DFT results

EAM (force field) predicts that NiAg3 [Pm-3m] has a longitudinal speed of sound in a polycrystal of 4.154 km/s, a transverse speed of sound in a polycrystal of 2.019 km/s and an elastic Debye temperature of 268.8 K. LAK gives zirconium(IV) silicate [P6$_{3}$mc, #186] (+3% (0001) biaxial strain, out-of-plane dimension fixed) a theoretical band gap of 4.9 eV. As measured, unstrained ZrSiO4 (I41/amd) has a band gap of 7.1 eV (estimate from synchrotron-excited luminescence spectra). PBE+D3(BJ) gives Hf3SSe5 [P3m1] (at 4 GPa) a volume of 22 Å³/atom. SevenNet-0 (machine-learned potential) gives RuNiGeSi [Pm] a bulk modulus of 140 GPa. rSCAN gives CoPdSi4 [R-3m] (-3% uniaxial strain along [0001], other dimensions held) (remark: doubtful: the average over energy may be far from the value at the Fermi level itself, and can even change the other way) a density of states within about 0.4 eV of the Fermi level of 0.195 states/eV per atom. GGA-PBE predicts that Sn$_{5}$S$_{2}$Se$_{3}$ [R$\bar{3}$m, #166] (under uniaxial strain of -3% in the [100] direction) has an energy relative to the unstrained cell of 4.402 meV/atom and a uniaxial stress, positive in tension of -1.730 GPa. GGA-PBE predicts that Al4PAs3 [P3m1] (remark: without LO-TO splitting) has a top optical phonon of 421 cm-1. PBE+D3(BJ) gives white tin (elemental tin) (under uniaxial strain of -0.8% in the [110] direction) a density of states within about 0.2 eV of the Fermi level of 0.467 states/eV per atom, a mean Fermi velocity of 12.87 10⁵ m/s, an energy relative to the unstrained cell of 0.441 meV/atom and a uniaxial stress, positive in tension of -0.584 GPa. MACE-MPA-0 (machine-learned potential) gives RhCuAl$_{2}$ [Fm$\bar{3}$m, #225] a volume of 13 Å³/atom. GGA-PBE gives zinc-blende gallium mononitride [F$\bar{4}$3m, #216] (3 GPa) a lattice constant a of 4.524 Å, a density of 6.008 g/cm³, a mean distance to the nearest neighbour of 1.959 Å and a mean distance from the Ga site to its 4 nearest neighbours of 1.959 Å. Experimentally, GaN (zincblende, F-43m) at ambient pressure has a = 4.54 Å (transmission electron microscopy) and a density of 6.095 g/cm³. GGA-PBE predicts that B$_{2}$SbN [P$\bar{4}$m2, #115] has a volume of 12 Å³/atom. GGA-PBEsol gives Ga$_{6}$SbAs$_{5}$ [P3m1, #156] a volume of 24 Å³/atom.